Cd2Ta2O7 in Fd-3m
functional: r²SCAN
average volume per atom: 13 Å3/atom
measured: volume 12.71 Å³/atom (diffraction)

C₄NTi₅ in R3̄m, neutral N vacancy, nitrogen-rich environment
functional: r²SCAN
formation energy E_f: 2.7 eV

Ca₈CoMn₈O₃₂Si₇ in Cm
functional: HSE06
average volume per atom: 13 Å3/atom

KPt₂Se₃ in P3̄m1
functional: r²SCAN
elastic shear modulus: 14 GPa
tensile modulus: 37 GPa

(110) PPd₆ surface in P2₁/c
functional: r²SCAN
surface energy γ: 1.5 J m⁻²

AsSSc₂ in R3̄m
functional: LDA
net magnetic moment μ: 0.0 μ_B/atom

AgGa₁₅Ge₄Sb₈Te₄ in Cm
functional: r2SCAN+rVV10
elastic shear modulus: 26 GPa
tensile modulus: 66 GPa

Ce3GaC in Pm-3m, (111) surface
functional: r²SCAN
vacuum work function: 3.2 eV

AgCu2AsTe4 in I-42m
functional: r2SCAN+rVV10
surface energy of the most stable (001) termination: 0.344 J m⁻²
(001) work function for the energetically most favorable termination: 4.69 eV

(310) Ge₂Pt₅ surface in C2/c
functional: PBEsol
surface energy γ: 1.6 J m⁻²

ilmenite-type MnO₃Zn
functional: r²SCAN
bulk modulus K: 195 GPa

O₃Pb₂ in P2₁/c
functional: G₀W₀@r2SCAN (with r2SCAN's spin-orbit coupling added)
calculated lowest direct G₀W₀ quasiparticle gap including SOC: 2.31 eV
calculated difference between the direct and fundamental band gaps (G0W0+SOC): 0.09 eV

AgBr₄Mn in P2₁/c
functional: r2SCAN+rVV10
net magnetic moment μ: 0.0 μ_B/atom

CuIn₂Se₄ in Fd3̄m
functional: r2SCAN+rVV10
elastic shear modulus: 23 GPa
tensile modulus: 62 GPa

cubic NSc
functional: r2SCAN+rVV10
mass density: 4.33 g/cm³
cohesion energy: 6.76 eV/atom
measured: density 4.21 g/cm³ (cubic, theoretical (fully dense) density), cohesive energy 6.7 eV per atom (rock-salt)

(101) CuSiZr surface in Pnma
functional: r²SCAN
H adsorption energy (r2SCAN): -0.87 eV
r2SCAN-calculated adsorption energy E_ads for CH₃: -0.15 eV
difference in adsorption energy (H minus CH₃) at the r2SCAN level: -0.72 eV

Hf₆NiSb₂ in P6̄2m
functional: r2SCAN+rVV10
net magnetic moment μ: 0.0 μ_B/atom

MnNbO4 in P-1
functional: r²SCAN
mass density: 5.33 g/cm³
E_hull (compound itself excluded from the hull): 8 meV per atom
cohesion energy: 6.07 eV/atom
measured: MnNbO4 (rutile, P42/mnm): density 5.02 g/cm³ (293 K, pycnometry)

CaNNiSi in P4/nmm
functional: r²SCAN
net magnetic moment μ: 0.0 μ_B/atom

Ca₃Ge₄ in P6₃/m
functional: r²SCAN
net magnetic moment μ: 0.0 μ_B/atom

ordered HgSn₀.₅Ge₀.₅As₂ in I4̄
functional: r2SCAN+rVV10
contribution of {001} to the surface area of the equilibrium crystal shape (ECS): 0.1 %

Sc8As3Se4 in C2/m
functional: r²SCAN
elastic shear modulus: 54 GPa
tensile modulus: 132 GPa

N₂Ti₅ in C2/c, Cr in dilute solid solution
functional: LDA
E_sol(Cr): 0.88 eV
solution energy of Cr referenced to its chemical potential at saturation: 1.05 eV
ΔV per Cr atom: -4.7 Å^3

CdZn15Si8O40 in P1, (021) surface
functional: r²SCAN
surface energy γ: 0.7 J m⁻²

InKTe₂ in I4/mcm, neutral K vacancy
functional: r2SCAN+rVV10 with the RPA's correction
vacancy formation energy for the most electropositive element with RPA correction: 3.25 eV

L21 GaNi₂Sc
functional: r²SCAN
elastic shear modulus: 57 GPa
tensile modulus: 151 GPa

BiSeTe in C2/m
functional: r²SCAN
ΔE for the lowest-energy site swap of two unlike atoms: 1.34 eV

C₂₀F₂₈MgN₂ in P1̄, Cu atom occupying a Mg lattice site
functional: the study of a defect (r2SCAN+rVV10, along one configuration coordinate)
defect luminescence FWHM at 300 K: 0.45 eV
Huang-Rhys factor of the defect: 2.6

AgMo6S8 in R-3, (11-20) surface
functional: r²SCAN
remark: on (11−20), C next to Mo, H to Mo and S
dissociative adsorption barrier of gas-phase CH₄ (r2SCAN): 1.217 eV
r2SCAN activation energy for dissociation of adsorbed CH₄: 1.48 eV
r2SCAN transition-state energy for CH₄ dissociation: 1.22 eV

GeLaRu in P4/nmm, compare: mixture
functional: LDA
V_0 (LDA): 20.87 Å3/atom
LDA formation energy: -0.687 eV/atom

Ba₃Ga₂O₆ in C2/c
functional: r²SCAN
net magnetic moment μ: 0.0 μ_B/atom

As₂Co₂Pr in I4/mmm
functional: r²SCAN
remark: 4f levels left out
calculated VBM–CBM gap: 0.0 eV